DFT (PBEsol) gives TaNb4As5 [C2/m] a formation enthalpy of -0.32 eV/atom.

PBE0@PBE gives In3AlP4 [P-43m] (+1.2% biaxial strain in the (001) plane) a computed bandgap energy of 2.39 eV. As measured, In3AlP4 (alloy, P63mc) has a band gap of 2.05 eV (nanostructure, 300 K, cathodoluminescence).

DFT (PBE) predicts that α-BiB3O6 [C2] (under biaxial strain of +2.25% in the (100) plane, other dimensions fixed) has a computed bandgap energy of 3.87 eV. Experimentally, unstrained BiB3O6 (C2) has a band gap of 4.55 eV (single crystal).

PET-OMat-S (machine-learned potential) predicts that Mo2NbGe6 [C222] has a polycrystalline shear modulus in the Voigt-Reuss-Hill approximation of 94.31 GPa, an isotropic Young's modulus in the Voigt–Reuss–Hill (VRH) scheme of 233.6 GPa, a Poisson's ratio (Hill) of 0.238, a longitudinal wave velocity of the polycrystalline aggregate of 5.712 km/s, a S-wave velocity of the polycrystalline material of 3.348 km/s and a Debye temperature derived from elastic moduli of 440.4 K.

rev-vdW-DF2 gives GaB3N2As2 [R3m] (lattice fixed to that of GaB3N2P2) an electronic DOS in a window of about ±0.2 eV centered on the Fermi energy of 0.044 states/eV per atom.

DFT (r2SCAN) predicts that AgCoO2 [R-3m] (+0.75% uniaxial strain along [0001]) (remark: without LO-TO splitting) has a highest phonon wavenumber at q = 0 (without LO–TO splitting) of 656 1/cm.

SevenNet-0+D3(BJ) (machine-learned potential) predicts that Al4Se3S [P3m1] (lattice fixed to that of Ga4Se3S) has a min. optical phonon freq. at Γ (imag. as negative) of 21.42 1/cm.

DFT (LDA) gives Sc6FeTe2 [P-62m] an electronic DOS in a window of about ±0.2 eV centered on the Fermi energy of 1.021 states/eV per atom.